Crystal & Space group & Case & experiment & Functional & Remark & Result \\
\hline
hexagonal Pd$_3$La$_7$ & #186 & r2SCAN lattice parameters and atomic positions & - & PBEsol + Boltzmann transport with a constant relaxation time & the same calculation in r2SCAN missed its lab check on Hall coefficients for a constant mean free path & ordinary weak-field Hall coefficient at 295 K (negative if electron-like) (field along a) 3.25 ×10⁻¹⁰ m³/C; ordinary weak-field Hall coefficient at 295 K (negative if electron-like) (field along c) -11.3 ×10⁻¹⁰ m³/C; ordinary weak-field Hall coefficient at 295 K (negative if electron-like) (averaged over directions) -1.58 ×10⁻¹⁰ m³/C \\
dimerized Si(100) (2×1) with a monolayer of H, one on each dimer atom & - & C atom (in CHF2; bonded to H and 2 F, and to Si of the surface) of reacted CF2 (turned into CHF2 (with H from the slab, on Si)), 0.85 nm⁻² coverage & - & r2SCAN on r2SCAN+rVV10 geometries & other products may be lower & Bader charge of C (ground state) 0.59 e; Bader charge of C (with the core hole, counting its charge) -0.01 e; adsorbate's gain of Bader electrons with the core hole (which overstates the charge transfer) 0.33 \\
rutile-type TiO$_2$ with 1 Sn substituted for Ti per 8 formula units & - & (001) film at -2% biaxial strain, space group Immm, the ideal rutile cell's axes a ≤ b, single domain at 0 K and fixed strain & - & r2SCAN+rVV10 with PBEsol's Born charges and ε∞ & this method missed its lab check; functionals disagree over twofold along one direction; functionals give different space groups; undoped rutile TiO2 comes out much too soft & mean static permittivity 391; static permittivity normal to the film 216; static permittivity along a 479; static permittivity along b 479; static permittivity along c 216 \\
orthorhombic Bi$_2$Zr & #58 & DFT-r2SCAN optimised structure, c$_0$ < a$_0$ < b$_0$ & - & GGA-PBEsol & without dispersion, so weakly bound layers or chains may lie too far apart & ballistic conductance per area (across the (111) plane) 0.103 ×10¹⁵ S/m² \\
interstitial O in non-crystalline In-Ga oxide of metal ratio In:Ga = 3:1 & - & charge -2, as an oxide ion, with O bonded to In at 2.13 Å, In at 2.17 Å, In at 2.26 Å, In at 2.38 Å & - & r²SCAN & a learned potential made the glass & highest harmonic wavenumber of the defect's atoms, with the host held 482 cm-1; Bader charge of that O -1.30 e \\
the reaction Al(C2H5)F* → Al(C2H5)* + F* on Al/Ni-terminated NiAl(110) & - & - & - & r2SCAN+rVV10//rev-vdW-DF2 & this method puts whole depositions too far uphill & reaction energy (each species adsorbed separately) 0.90 eV \\
zero-bias junction of w-Ga$_{0.67}$Sc$_{0.33}$N(0001) with Ta-terminated TaN(111) on both sides & - & monodomain film with 8 cation planes, chemically ordered with the minority cation in zigzag chains, lattice mismatch taken up by straining the rocksalt TaN & - & HSE06 band edges on the r2SCAN+rVV10 line-up & this method missed its lab check; the electrode is strained by up to 6.5%; an interface reacted & electron barrier (interface that the polarization points away from) 2.12 eV; electron barrier (interface that the polarization points toward) 1.42 eV; hole barrier (interface that the polarization points away from) 2.14 eV; hole barrier (interface that the polarization points toward) 2.85 eV \\
beta-Bi$_2$Pd & - & - & a = 3.369, c = 12.98 Å (tetragonal beta phase, single crystal, X-ray diffraction) & GGA-PBEsol & without dispersion, so weakly bound layers or chains may lie too far apart; the lattice has imaginary phonons at 295 K in one or more functionals & lattice constant a 3.361 Å; lattice constant c 12.804 Å \\
6.25 cat.% Ge-doped ZrO$_2$ in the antipolar o-phase (Pbca) with the dopant atoms progressively filling adjoining cation layers perpendicular to the b direction of the ferroelectric cell & - & Zr$_{30}$Ge$_2$O$_{64}$ cell at its equilibrium lattice parameters & - & r²SCAN & not checked against measurements & energy relative to the polar Pca21 phase 19.8 meV per formula unit \\
entrance complex for the Zn(CH$_3$CH)(C$_2$H$_5$) + CH$_4$ abstraction channel of the gas-phase Zn(C$_2$H$_5$)$_2$ + CH$_3$ reaction & - & spin multiplicity 2 & - & ωB97X-D3(BJ) & - & C-H distance (bond that the reaction breaks) 1.11 Å; C-H Mayer bond order (bond that the reaction breaks) 0.94; C-H distance (bond that the reaction forms) 3.42 Å; C-H Mayer bond order (bond that the reaction forms) 0.00 \\
non-crystalline Ga$_2$O$_3$ & - & O atom (bonded to 3 Ga at 1.80 to 2.08 Å), melt-quench model no. 1, without defects & - & HSE06 on r2SCAN geometries & such values missed their lab check; a learned potential made the glass & quadrupole coupling C_Q of ¹⁷O -4.15 MHz \\
aqueous reaction H2O + H9N3O2Si3 (SMILES O[Si]1(O)N[SiH2]N[SiH2]N1) → Si(OH)3(NHSiH2NHSiH2NH2) & - & undissociated solutes at 1 mol L⁻¹ in pure water, no explicit solvent molecules & - & ωB97M-V/SMD//B3LYP-D4 & checked against only a few measurements & Gibbs energy of reaction at 25 °C -29.1 kJ/mol; electronic energy of reaction -65.5 kJ/mol \\
Σ5 [001] (110)/(7-10) asymmetrical tilt grain boundary in face-centered cubic rhodium & - & - & - & RPBE & the same calculation in r2SCAN missed its lab check & grain boundary energy 1.444 J/m² \\
gas-phase reaction GaMe2(iPr-amd) → GaMe2 + iPr-amd & - & iPr-amd: N,N'-diisopropylacetamidinato & - & PBE0-D3(BJ) & - & shortest Ga-N distance to the leaving ligand in the reactant 2.019 Å; longest Ga-N distance to the leaving ligand in the reactant 2.022 Å; total Wiberg-Mayer bond order to the leaving ligand 1.07; Bader charge on the leaving ligand in the reactant -0.58 e; electronic dissociation energy to unrelaxed fragments 453 kJ/mol \\
Dy-doped polar orthorhombic Hf$_{0.5}$Zr$_{0.5}$O$_2$ (Pca2₁) with Dy on 6.25% of cation sites and charge-compensating vacancies on 1.56% of O sites & - & σ = 0, Hf$_{15}$Zr$_{15}$Dy$_2$O$_{63}$ SQS (one configuration), homogeneous P reversal through P4_2/nmc & - & GGA-PBEsol & not checked against measurements & switching barrier 44.6 meV per formula unit; energy of the reversed state relative to the start, with the dopants left in place 16.2 meV per formula unit; spontaneous polarization (half the charge switched along c) 49.4 μC/cm² \\
gas-phase dissociative ionization e⁻ + Cu(acac)(PH3) → Cu(acac)⁺ + PH3 + 2 e⁻ & - & acac: acetylacetonato & - & PBE0-D3(BJ)//ωB97X-D3(BJ) & not checked against measurements; the double hybrid and the other functionals disagree & thermochemical threshold energy at 0 K 8.91 eV \\
gas-phase oxidative addition Mo(CH2CHCH2)Cp(CO) + HCl → MoH(CH2CHCH2)CpCl(CO) & - & - & - & PBE0-D3(BJ)//ωB97X-D3(BJ) & the same calculation in ωB97M-V missed its lab check on transition metals' reaction enthalpies; a species has a lower, rearranged form & reaction enthalpy at 298 K -129.3 kJ/mol \\
fluorine substituting for oxygen in amorphous indium gallium oxide with In:Ga = 2:1 & - & host O site with Ga/In/In/Ga neighbours originally at 1.85/2.17/2.18/2.23 Å & - & HSE & a learned potential made the glass; not checked against measurements; one site in one model & reaction energy of filling the O vacancy (negative if favourable) (from ½F2, charge 0 when empty and +1 when filled, Fermi level at the conduction band minimum) -4.46 eV; reaction energy of filling the O vacancy (negative if favourable) (from ½F2, charge +2 when empty and +1 when filled, Fermi level at the conduction band minimum) -3.78 eV \\
zinc-blende InP & F-43m & interstitial H, charge +1 & - & HSE & - & distance from H to P (the nearest P) 1.41 Å; distance from H to In (the nearest In) 2.16 Å; distance from H to In (the 2nd to 4th nearest In) 3.19 Å \\
stepped 4H-SiC(000-1) surface with bilayer steps, H-terminated except at the reaction site & - & reaction H(g) + CH3* → CH2* + H2(g) (abstraction by a radical) at a surface Si atom at a step's edge, H on an adjacent Si, 2.62 nm² surface cell & - & transition-state theory on ωB97M-V//r2SCAN+rVV10 with a CCSD(T) cluster correction & r2SCAN+rVV10 missed its lab check on barriers; a barrierless path may exist & log10 of the rate of crossing the barrier in s⁻¹ (from the gas at 1 Torr, per free site, 1100 °C) 4.1; log10 of the rate of crossing the barrier in s⁻¹ (from the gas at 1 Torr, per free site, 1350 °C) 4.3; log10 of the rate of crossing the barrier in s⁻¹ (from the gas at 1 Torr, per free site, 1600 °C) 4.5 \\
gaseous Ga(O)Me & - & name: methyloxogallium & - & ωB97M-V//ωB97X-D3(BJ) & - & root-mean-square radius of the extra electron's orbital in the relaxed anion 2.2 Å \\
P21/c ZrO$_2$ with 3.12% of the cations replaced by Ca, charge-balanced by O vacancies at 1.56% site concentration & - & coherent with the (001) plane of the polar phase at -3% biaxial strain, in its own most stable orientation, one SQS supercell (Zr$_{31}$CaO$_{63}$) & - & r2SCAN+rVV10 & - & density 5.959 g/cm³; effective polar phonon frequency 372 cm-1 \\
elementary step CCCC_ad → 2 C2_ad on Si-terminated TaSi$_2$(10-12) & - & - & - & harmonic transition-state theory on r2SCAN+rVV10//rev-vdW-DF2 & the same calculation in rev-vdW-DF2 missed its lab check on barriers & log10 of the forward rate constant in s⁻¹ (200 °C) -2.5; log10 of the forward rate constant in s⁻¹ (300 °C) 0.4; log10 of the forward rate constant in s⁻¹ (400 °C) 2.3; log10 of the backward rate constant in s⁻¹ (300 °C, per site at unit coverages) 9.7 \\
NaCl-type AlN with calcium substituting for 8.33% of the cations and oxygen for 8.33% of the anions & - & unstressed, disorder represented by a single Al$_{44}$Ca$_4$N$_{44}$O$_4$ quasirandom cell & - & r2SCAN+rVV10 & not checked against measurements & lattice constant a 4.110 Å \\